Calculated properties

Q: What does optB88-vdW give for the (001) surface of Ti4C2O [C2/m, no. 12] (film 4.6 angstroms in thickness) (remark: doubtful: it includes the strain energy of another functional's geometry)?
A: The surface energy is 2.35 J/m2.

Q: What does HISS give for the (0001) surface of Rh3Pt [P63/mmc] (8.8 Å film)?
A: The work function is 5.26 eV.

Q: What does DFT (PBEsol) give for the point defect Ni_{Zn} (next to 4 Al, 4 Hf and 4 Zn) in Hf2Zn3Al3 [Pmmm, no. 47] (1/12 substitution) (remark: doubtful: the average over energy may be far from the value at the Fermi level itself, and can even change the other way)?
A: The density of states within about 0.4 eV of the Fermi level is 0.320 states/eV per atom.

Task: estimate the MACE-MPA-0 (machine-learned potential) result for Cu2CoBr4 [I-42m, no. 121].
Answer: bulk modulus 18 GPa

Q: What does r2SCAN+rVV10 give for the (10-11) surface of Cr2Pd2C [R-3m, no. 166] (film 4.8 angstroms in thickness) (remark: doubtful: the run may have ended in a false, metastable or unconverged electronic or spin state)?
A: The density of states within about 0.2 eV of the Fermi level is 0.888 states/eV per atom, the spin polarisation near the Fermi level is 39.74 % and the largest spin moment on one atom is 2.621 μB.

Q: What does r2SCAN meta-GGA give for the (11-20) surface of Fe3CoNi [R3m, no. 160] (film 3.7 angstroms in thickness) (remark: not the ground state)?
A: The density of states within about 0.2 eV of the Fermi level is 0.722 states/eV per atom, the spin polarisation near the Fermi level is -57.93 % and the largest spin moment on one atom is 3.152 μB.

Q: What does WC give for ordered Rb0.5K0.5N3 [I422, no. 97]?
A: The electron effective mass is 1.16 m_e.

Task: estimate the HSE06 hybrid DFT result for the (11-20) surface of Hf3NbAl2C2 [P3m1, no. 156] (film 6.4 angstroms in thickness).
Answer: density of states within about 0.2 eV of the Fermi level 0.396 states/eV per atom

Q: What does r2SCAN50+SOC give for the point defect P_{Sb} in silver antimony sulfide [Pnma, no. 62] (1/8 substitution)?
A: The theoretical widest gap near the Fermi level is 4.094 eV and the theoretical gap between filled and empty levels is 4.094 eV.
When undoped AgSbS2 (miargyrite, monoclinic, Cc) is measured, the band gap is 1.72 eV (powder, diffuse reflectance spectroscopy).

Q: What does LAK give for Ba2RhAuN [P4/mmm, no. 123]?
A: The theoretical band gap is 0.00 eV.

Q: What does MACE-MPA-0 (machine-learned potential) give for the (010) surface of Sc3Mn2PdGe3 [Amm2, no. 38] (film 11.3 angstroms in thickness) (remark: not the ground state)?
A: The surface energy is 1.57 J/m2.

Task: estimate the DFT (PBEsol) result for the point defect V_{Br}^0 in NbOBrI2 [C2, no. 5] (pure-element reservoirs, 30-atom supercell) (remark: doubtful: it includes the strain energy of another functional's geometry).
Answer: formation energy 2.51 eV

Q: What does PET-OMAD-S (machine-learned potential) give for the (11-20) surface of YGaN2 [P3m1, no. 156] (film 3.5 angstroms in thickness)?
A: The surface energy is 0.89 J/m2.

Q: What does optB86b-vdW give for dinickel germanide [P63/mmc, no. 194]?
A: The density of states within about 0.4 eV of the Fermi level is 0.566 states/eV per atom.

Task: estimate the DFT (PBEsol) result for the point defect V_{P}^0 in ordered Ga0.25Al0.75P0.5As0.5 [Cmm2, no. 35] (32 atoms/cell) (remark: doubtful).
Answer: net spin moment of the cell 0.333 μB and largest spin moment on one atom 0.044 μB

Q: What does r2SCAN meta-GGA give for the (11-20) surface of PtPd2Ge4 [R-3m, no. 166] (film 7.9 angstroms in thickness)?
A: The work function is 4.71 eV.

Task: estimate the r2SCAN meta-GGA result for In5AlP6 [R3, no. 146].
Answer: formation energy -0.42 eV/atom

Task: estimate the r2SCAN meta-GGA result for the (101) surface of Y5Pd4In [P4/mmm, no. 123] (film 13.7 angstroms in thickness).
Answer: work function 3.67 eV

Q: What does HISS give for a (101)-oriented slab of SrRuGa (film thickness ~8 Å, plane indexed on the ordered lattice, Ge replacing the outermost Ga atoms) (remark: doubtful: this k-mesh is coarse for a metal)?
A: The work function is 3.56 eV.

Q: What does r2SCAN meta-GGA give for the (100) surface of YbFe4Ge2 [P42/mnm, no. 136] (film 10.6 angstroms in thickness) (remark: 4f moments left out)?
A: The density of states within about 0.2 eV of the Fermi level is 0.730 states/eV per atom, the spin polarisation near the Fermi level is -31.34 % and the largest spin moment on one atom is 2.631 μB.

Task: estimate the DFT (PBEsol) result for the (001) surface of LaCo4B4 [P42/n, no. 86] (film 5.6 angstroms in thickness).
Answer: theoretical band gap 0.00 eV

Task: estimate the rVV10 result for the point defect Nb_{i}^0 in potassium hexachloroniobate(IV) [P-3m1, no. 164] (27 atoms/cell).
Answer: density of states within about 0.4 eV of the Fermi level 0.587 states/eV per atom

Q: What does r2SCAN meta-GGA give for the point defect Ga_{Al}^0 in Ga3AlNAs3 [Pmm2, no. 25] (32 atoms/cell)?
A: The largest shift of a host atom is 0.092 Å.

Q: What does DFT (PBEsol) give for a (11-20)-oriented slab of sodium titanium disulfide (approximately 10 Å thick, with Li on the outermost Na sites) (remark: doubtful: the cells may be in different spin or electronic states, so their differences needn't come from the stated change)?
A: The density of states within about 0.2 eV of the Fermi level is 0.526 states/eV per atom.

Q: What does rMS-RPBEl give for the point defect V_{Bi}^0 in BiGaSnTe [R3m, no. 160] (28 atoms/cell)?
A: The density of states within about 0.4 eV of the Fermi level is 0.194 states/eV per atom.

Task: estimate the r2SCAN meta-GGA result for the (100) surface of Mg3Y2Co2 [Cmmm] (5.6 Å film).
Answer: density of states within about 0.2 eV of the Fermi level 0.934 states/eV per atom

Q: What does DFT (PBEsol) give for the point defect V_{C}^0 in Zr4InC2Se [P-6m2, no. 187] (pure-element reservoirs, 32-atom supercell)?
A: The formation energy is 3.27 eV.

Q: What does DFT-LDA give for a two-dimensional (2D) nanosheet of alpha-zirconium diiodide (number of layers: 4)?
A: The electron affinity is 3.88 eV.

Task: estimate the r2SCAN+rVV10 result for ordered In0.4Ga0.6P [C2, no. 5].
Answer: formation energy -0.44 eV/atom

Q: What does SevenNet-0 (machine-learned potential) give for the (100) surface of BaNi3P2 [C2/m, no. 12] (film 19.8 angstroms in thickness)?
A: The surface energy is 0.92 J/m2.

Q: What does HSE06 hybrid DFT give for Ge substituting for Al (site 1 of 3) in InAl5 [P4/mmm] (1 in 20)?
A: The density of states within about 0.4 eV of the Fermi level is 0.371 states/eV per atom.

Q: What does HSE06 hybrid DFT give for a (110) film of MgTiZn2 (about 9 Å thick, with Cd for the outermost Mg)?
A: The theoretical band gap is 0.00 eV.